DFT results

1. OsS2 (space group Pa-3), in the FeS2 lattice: HSEsol (remark: doubtful: the step to a band edge, which was taken from another method's bands, may not hold here) computed smallest direct gap 1.214 eV
2. ScAl2N3 (space group I-4m2), ε_[110] = -0.5%, uniaxial: DFT (PBEsol) computed smallest direct gap 2.361 eV
3. α-AlF3: GW (G₀W₀@PBE) computed smallest direct gap 12.54 eV [experiment: band gap = 11.0 eV (approximate value)]
4. marcasite FeS2 (space group Pnnm): DFT-LDA computed smallest direct gap 1.269 eV
5. antifluorite K2Te: DFT (PBE) computed smallest direct gap 2.227 eV
6. dolomite CaMgC2O6, at a pressure of 9 GPa: HSE06@PBE computed smallest direct gap 7.797 eV
7. T2-MgAl2C2 (space group P-3m1), +1.6% biaxial strain in the (11-20) plane, other dimensions held: SCAN computed smallest direct gap 3.304 eV
8. GeSi2 (space group I-4m2): HSE03 computed smallest direct gap 1.021 eV
9. GaBPSb (space group P3m1), at a pressure of 6 GPa: DFT (r2SCAN) computed smallest direct gap 1.290 eV
10. CaAl2Si2-type BaCd2As2 (space group P-3m1): DFT (PBEsol) computed smallest direct gap 0.291 eV [experiment: band gap = 0.73 eV (powder, photoluminescence)]
11. rocksalt SrO (space group Fm-3m), at a pressure of 6 GPa: PBE0@PBE computed smallest direct gap 5.765 eV [experiment: SrO (NaCl type, Fm-3m) at ambient pressure: smallest direct gap = 5.79 eV (single crystal, 2 K, direct gap at X point)]
12. SrGaSiH (space group P3m1): PBEsol+D3 computed smallest direct gap 1.101 eV